Calculated properties

| Compound | Symmetry | Case | Theory | Remark | Result | observed |
|---|---|---|---|---|---|---|
| CsScO2 | Cmce | - | r²SCAN | - | magnetic moment 0.00 μB/atom | - |
| half-Heusler TiFeSb | - | - | r²SCAN | - | density 6.94 g/cm³; energy above competing phases 22 meV/atom; cohesive energy 4.32 eV/atom; states at Fermi level 0.40 per eV per atom | - |
| Rb2TeO3 | P-3m1 | - | HSE | - | volume 23.9 Å³/atom | Rb2TeO3 (C2/m): volume 22.73 Å³/atom (diffraction) |
| Al2(CN2)3 | C2/m | - | r2SCAN+D4 | - | volume 10.5 Å³/atom | - |
| CrAsO4 | I4_1md | - | r2SCAN+U+rVV10 | - | theoretical band gap 0.78 eV | - |
| BaMn2Ni2As3 | Cmc2_1 | - | r²SCAN | - | largest atomic moment 3.72 μB; magnetisation 0.56 T; size of the spin polarisation at Fermi level 40 %; lead of parallel spins over the best other order 7 meV per magnetic atom | - |
| Rb3Mn2F9 | Cm | - | r2SCAN+U+rVV10 | the magnetic order is undecided | magnetic moment 0.57 μB/atom | - |
| PbBrF | P4/nmm | - | r²SCAN | - | density 7.53 g/cm³; energy above competing phases -38 meV/atom; cohesive energy 3.52 eV/atom | - |
| YbHfO3 | Pnma | - | PBE0 | - | band gap by PBE0 3.05 eV | - |
| K2SiH6 | P-3m1 | - | GGA-PBE | - | density 1.61 g/cm³; energy above competing phases -37 meV/atom; cohesive energy 2.37 eV/atom | - |
| Cs2AgMoCl6 | Fm-3m | bands: r2scan | constrained RPA (on r2SCAN's bands without spin) | - | repulsion U in the frontier d bands by constrained RPA 3.3 eV; Hund's coupling J in the frontier d bands by constrained RPA 0.30 eV; ratio U/W of the frontier d bands by constrained RPA 12.40; ratio of the cost of moving an electron between two ions to its orbitals' spread by hopping 14.51 | - |
| TlPr2CuO6 | P21/c | - | r²SCAN | 4f moments left out | magnetic moment 0.00 μB/atom | - |